First-principles data

HSE06 gives TiTa2Sb (P42/mmc) (on the lattice of TiV2Sb) a calculated VBM–CBM gap of 0.00 eV.

HSEsol predicts that NiPt$_5$Cu$_4$Ga$_2$ (C2/m) has a calculated VBM–CBM gap of 0.00 eV.

HLE17 gives zinc-blende SiGe (F-43m) (+3.6% biaxial strain in the (111) plane, other dimensions held) a calculated VBM–CBM gap of 0.57 eV. Measurements on Si0.5Ge0.5 (alloy, amorphous) find an optical gap of 1.43 eV (film, hydrogenated a-Si,Ge:H, about 50 at.% Ge, magnetron sputtered, Tauc plot).

HISS gives HgZnTe$_2$ (I$\bar{4}$2d) (external pressure of 4.5 GPa) a calculated VBM–CBM gap of 1.68 eV.

LDA predicts that RbIF$_6$ (R$\bar{3}$) has a calculated VBM–CBM gap of 3.99 eV.

PBEsol predicts that Sr$_2$AsI (R$\bar{3}$m) (uniaxially strained by +3% along [1$\bar{1}$00], zero transverse strain) has a calculated VBM–CBM gap of 1.38 eV.

DD-r²SCANH predicts that beta-V$_2$O$_5$ (+2.4% (001) biaxial strain, out-of-plane dimension fixed) has a calculated VBM–CBM gap of 3.12 eV. When unstrained V2O5 (Pmmn) is measured, the band gap is 2.34 eV.

r2SCAN predicts that AgGa$_2$SbTe$_2$ (I$\bar{4}$m2) has a calculated VBM–CBM gap of 0.00 eV.

HSE06 predicts that LaYCu$_4$ (F$\bar{4}$3m) has a calculated VBM–CBM gap of 0.00 eV.

mBEEF predicts that Ir2InGa (P4/mmm) has a calculated VBM–CBM gap of 0.00 eV.

B1WC predicts that gurimite (Ba$_3$V$_2$O$_8$) has a calculated VBM–CBM gap of 5.25 eV. In the lab, Ba3V2O8 (R-3m) shows a band gap of 3.8 eV (powder, diffuse reflectance).

MS-PBEl predicts that MoN (P6$_3$/mmc) (+2.4% (11$\bar{2}$0) biaxial strain) has a calculated VBM–CBM gap of 0.00 eV. When unstrained MoN (phase not stated) is measured, the band gap is 0 eV (a metal, no gap).

B3LYP gives MgSnO$_3$ (Amm2) a calculated VBM–CBM gap of 3.40 eV. Experimentally, MgSnO3 (phase not stated) has an optical gap of 3.38 eV (film, direct allowed, spray-deposited from 1:1 Mg:Sn solution, annealed at 500 C, Tauc plot).

PBEsol predicts that Sr$_2$CaSbBr$_2$Cl (P4/mmm) has a calculated VBM–CBM gap of 1.31 eV.

DD-r²SCANH predicts that Al4As3Sb (Pmm2) (+1% biaxial strain in the (001) plane) has a calculated VBM–CBM gap of 1.63 eV.

r2SCAN predicts that InAlN$_2$ (P3m1) (-1.5% strain applied along the [0001] axis) has a calculated VBM–CBM gap of 1.14 eV. In experiments on Al0.5In0.5N (alloy, wurtzite, P63mc), the optical gap is 2.56 eV (film, sputtered on sapphire, degenerate n-type 10^20-10^21 cm-3, Burstein-Moss shifted).

HSE06 predicts that Li$_2$MgCdBiSb (Pmm2) has a calculated VBM–CBM gap of 0.93 eV.

r2SCAN gives Sn$_2$PbSi (P$\bar{6}$m2) (uniaxially strained by -3% along [0001], zero transverse strain) a calculated VBM–CBM gap of 0.00 eV.

SCAN gives Pb$_2$HgSTe$_2$ (P$\bar{3}$m1) a calculated VBM–CBM gap of 0.00 eV.

RS-DDH predicts that Zn$_2$SeTe (P3m1) has a calculated VBM–CBM gap of 1.46 eV. When ZnSe0.5Te0.5 (alloy, F-43m) is measured, the band gap is 2.12 eV.

LAK gives B19 TiNi (Pmma) a calculated VBM–CBM gap of 0.00 eV. As measured, TiNi (austenite, Pm-3m) has a band gap of 0 eV (metallic, no gap).

PBEsol gives Zr$_2$TiAu (P4/mmm) (+0.8% (100) biaxial strain) a calculated VBM–CBM gap of 0.00 eV.

HSEsol+SOC predicts that TiSnSe$_4$ (C2/m) has a calculated VBM–CBM gap of 0.00 eV.

HSE06 predicts that WTiSi$_4$ (P4/nmm) has a calculated VBM–CBM gap of 0.00 eV.